First-principles data

Task: estimate the PBE result for Ge1 Si1 (R3̄m, No. 166) (-2% strain applied along the [112̄0] axis).
Answer: volume per atom 22 Å3/atom

Task: estimate the GFN1-xTB (tight binding) result for TiS₂ (titanium disulphide) (P3̄m1, No. 164) (+3% isotropic strain within the (0001) plane) (remark: doubtful: it relaxed to a cell whose proportions differ from the given one's by over 8%).
Answer: volume per atom 18 Å3/atom
Experiment gives unstrained TiS2 (P-3m1) a volume of 19.14 Å³/atom (diffraction).

Task: estimate the PBEsol result for Al1 Ga4 In1 N6 (P3m1, No. 156) (-3% strain applied along the [0001] axis).
Answer: volume per atom 12 Å3/atom

Task: estimate the PET-OMAD-S (machine-learned potential) result for Ta5As4 (I4/m).
Answer: volume per atom 18 Å3/atom
As measured, Ta5As4 (I4/m) has a volume of 18.29 Å³/atom (diffraction).

Q: What does PET-OMat-S (machine-learned potential) give for Co1 Ga8 Lu2 (P4/mmm, No. 123)?
A: The volume per atom is 18 Å3/atom.

Q: What does MACE-MPA-0 (machine-learned potential) give for Au (gold) (Im3̄m, No. 229)?
A: The volume per atom is 18 Å3/atom.
In the lab, Au (Fm-3m) shows a volume of 16.96 Å³/atom (diffraction).

Q: What does PBE give for Cr1 Ga4 (Im3̄m, No. 229)?
A: The volume per atom is 18 Å3/atom.

Task: estimate the LDA result for NiO2 (Fd-3m).
Answer: volume per atom 10 Å3/atom

Task: estimate the PET-OMat-S+D3(BJ) (machine-learned potential) result for Mo1 S4 W1 (P6̄m2, No. 187).
Answer: volume per atom 18 Å3/atom

Task: estimate the MACE-MPA-0 (machine-learned potential) result for As6 Ga1 In5 (Pmm2, No. 25).
Answer: volume per atom 29 Å3/atom

Task: estimate the PET-MAD-S 1.6 (machine-learned potential) result for Ir1 Ni3 Si8 (R3̄m, No. 166) (+2.4% isotropic strain within the (0001) plane).
Answer: volume per atom 14 Å3/atom

Task: estimate the PBEsol result for Co1 Ir1 (R3̄m, No. 166) (+0.5% isotropic strain within the (0001) plane).
Answer: volume per atom 13 Å3/atom

Task: estimate the PET-MAD-S 1.6 (machine-learned potential) result for kotoite (Mg₃B₂O₆).
Answer: volume per atom 9 Å3/atom
Experiment gives Mg3B2O6 (Pnnm) a volume of 9.29 Å³/atom (diffraction).

Q: What does PBEsol give for Al1 Ga1 Se3 (C2/m, No. 12)?
A: The volume per atom is 22 Å3/atom.

Task: estimate the LDA result for Cl1 Mn1 O3 Sr2 (P4/nmm, No. 129) (non-spin-polarized).
Answer: volume per atom 14 Å3/atom
Experimentally, Cl1 Mn1 O3 Sr2 (P4/nmm) has a volume of 15.60 Å³/atom (diffraction).

Q: What does PBE give for Al2 N3 Sc1 (P3m1, No. 156) (-1% isotropic strain within the (0001) plane)?
A: The volume per atom is 12 Å3/atom.

Q: What does r2SCAN give for Cd1 Hg1 S1 Te1 (P3m1, No. 156)?
A: The volume per atom is 30 Å3/atom.

Task: estimate the r2SCAN result for Mg2Zn2S3Se (P1) (P1 order with 50% unlike pairs).
Answer: volume per atom 22 Å3/atom

Task: estimate the LDA result for N2 Ta1 W1 (P3m1, No. 156) (-2% strain applied along the [0001] axis).
Answer: volume per atom 12 Å3/atom

Q: What does WC give for Ge1 O4 Si1 (I4̄, No. 82) (-3% isotropic strain within the (001) plane)?
A: The volume per atom is 14 Å3/atom.

Task: estimate the PBEsol result for As3 In5 P2 (Imm2, No. 44).
Answer: volume per atom 27 Å3/atom

Q: What does PBE give for Mg1 O3 Zn2 (Cm, No. 8) (+2% isotropic strain within the (010) plane)?
A: The volume per atom is 13 Å3/atom.

Q: What does MACE-MPA-0 (machine-learned potential) give for Re1 Ta1 (Cmmm, No. 65)?
A: The volume per atom is 16 Å3/atom.

Q: What does PBE+D3(BJ) give for Al2Te3 (P-3m1)?
A: The volume per atom is 27 Å3/atom.